Simulation summary

DFT-LDA predicts that Pb3Si2C (space group I-4m2) (remark: without LO-TO splitting) has a top zone-centre optical mode of 427 cm-1. GFN1-xTB (tight binding) gives Bi3SbSeTe5 (space group Cm) a lowest optical phonon frequency at Γ (imaginary shown as negative) of 28.10 cm-1. PET-OMAD-S (machine-learned potential) gives TiSiC2 (space group P3m1) a bulk elastic modulus of 181 GPa. DFT (PBE) gives CoNiAl2 (space group P2/m) (+0.75% (010) biaxial strain) a volume per atom of 12.6 Å³/atom. PET-MAD-S 1.6 (machine-learned potential) gives ordered Mg0.5Cd0.25Zn0.25O (space group P4/mmm) (P = 3 GPa) (remark: without LO-TO splitting) a top zone-centre optical mode of 594 cm-1. DFT-LDA predicts that LiMgPtSn (space group F-43m) has an elastic stiffness c44 of 78.70 GPa, a Hill-averaged Poisson ratio of 0.299, a longitudinal acoustic velocity (polycrystalline average) of 4.367 km/s, a polycrystalline transverse sound velocity of 2.337 km/s and a θD from elastic constants of 306.8 K. DFT (PBE) gives GeHfO3 (space group I4/m) (remark: doubtful) a hole conductivity effective mass (directional harmonic mean) of 1.475 m0. GLLB-SC predicts that Li2TaPO6 (space group P4/m) (at 8 GPa) has a calculated band gap Eg of 4.24 eV. AM05 predicts that AgAlS2 (space group P3m1) (uniaxially strained by -1% along [1-100]) (remark: doubtful) has a me* of 0.38 m0. DFT (PBEsol) gives Li4Ag2ZnGe (space group R3m) (uniaxially strained by +1.5% along [0001]) a lattice constant a of 4.361 Å, a lattice constant c of 21.73 Å, a mass density of 5.309 g/cm3, a mean nearest-neighbour distance of 2.664 Å, a min. Ge–1NN distance of 2.666 Å and a first-shell Ge bond distance (max.) of 2.715 Å. DFT (PBE) gives ordered Ga0.5Al0.5P (space group R3m) (+3% [1-100] uniaxial strain, lateral dimensions fixed) a mean nearest-neighbour distance of 2.397 Å, a min. Al–1NN distance of 2.392 Å and a first-shell Al bond distance (max.) of 2.424 Å. PET-MAD-S 1.6 (machine-learned potential) predicts that Zr2HfCN2 (space group I4/mmm) has a ΔHf of -1.73 eV per atom. rev-vdW-DF2 gives SnGe2Sb2Te6 (space group R3m) a volume per atom of 30.8 Å³/atom. r2SCAN meta-GGA gives Li3CoP2O8 (space group P21/m) a largest atomic spin magnetic moment of 3.060 Bohr magnetons. LAK gives TiReS2Se2 (space group P-6m2) a net magnetization of 0.17 μB per atom. DFT (PBEsol) gives ZrSnSe4 (space group Imma) (-1% biaxial strain in the (100) plane) a density of states within about 0.4 eV of the Fermi energy of 0.282 states/eV per atom. DFT (PBE) gives R8 Ge (space group R-3) a volume per atom of 21.6 Å³/atom. Experiment gives Ge (Fd-3m) a volume of 22.64 Å³/atom (298 K, diffraction). r2SCAN meta-GGA predicts that IrNi3Si4 (space group Cc) (+1.6% uniaxial strain along [001], other dimensions held) has a density of states within about 0.4 eV of the Fermi energy of 0.271 states/eV per atom, a strain energy Es of 3.156 meV atom⁻¹ and a σ (uniaxial, tension positive) of 5.050 GPa. PBE+U gives NaV2O5 (space group Pmn21) a volume per atom of 13.4 Å³/atom. Measurements on it find a volume of 12.25 Å³/atom (diffraction). DFT (PBE) predicts that HfNbO4 (space group P-4m2) (-3.6% uniaxial strain along [110], other dimensions held) has a density of states within about 0.2 eV of the Fermi energy of 0.660 states/eV per atom and a σ (uniaxial, tension positive) of -16.69 GPa. DFT (PBE) gives Nb2O5 (space group Pbam) (-0.75% (001) biaxial strain) a volume per atom of 17.5 Å³/atom. Measurements on unstrained Nb2O5 (C2/c) find a volume of 11.91 Å³/atom (diffraction). PET-OMat-S+D3(BJ) (machine-learned potential) predicts that ordered In0.75Ga0.25Se0.75S0.25 (space group P3m1) has a volume per atom of 27.4 Å³/atom. rSCAN predicts that Pb2ZrSnSe6 (space group Cm) has a volume per atom of 34.1 Å³/atom. GFN1-xTB (tight binding) predicts that alpha-Ga2O3 (space group R-3c) (uniaxially strained by -0.75% along [1-100]) has a volume per atom of 10.4 Å³/atom. Experimentally, unstrained Ga2O3 (C2/m) has a volume of 10.44 Å³/atom (273 K, diffraction). r2SCAN+D3(BJ) predicts that Y2Zr2O7 (space group Fd-3m) has a volume per atom of 13.0 Å³/atom. DFT (PBE) gives ordered GeS0.25Se0.625Te0.125 (space group Pm) a calculated band gap Eg of 0.67 eV. DFT (PBE) predicts that Ta2NbN3 (space group P-62m) (-1.5% (0001) biaxial strain) has a calculated band gap Eg of 0.00 eV. PBE+D3 gives rock salt GaAs a bulk elastic modulus of 74 GPa. In experiments on GaAs (zincblende, F-43m), the bulk modulus is 74.8 GPa. SevenNet-0+D3(BJ) (machine-learned potential) predicts that cubic antiperovskite Ca3PbO has a volume per atom of 22.2 Å³/atom. In experiments on it, the volume is 22.77 Å³/atom (diffraction). HSE06@PBE gives MgSiO3 (space group Imm2) (starting from the monoclinic Cm structure) a calculated Eg (direct) of 6.558 eV. Experiment gives MgSiO3 (enstatite, Pbca) a band gap of 8.8 eV (300 K, normal-incidence specular reflectance). PBEsol+U predicts that ordered SnHf0.5Ti0.5O3 (space group P4/mmm) has a hole conductivity effective mass (directional harmonic mean) of 0.338 m0. DFT (PBEsol) gives Zn3Hg3Se2Te4 (space group P3m1) a lowest optical phonon frequency at Γ (imaginary shown as negative) of 16.53 cm-1.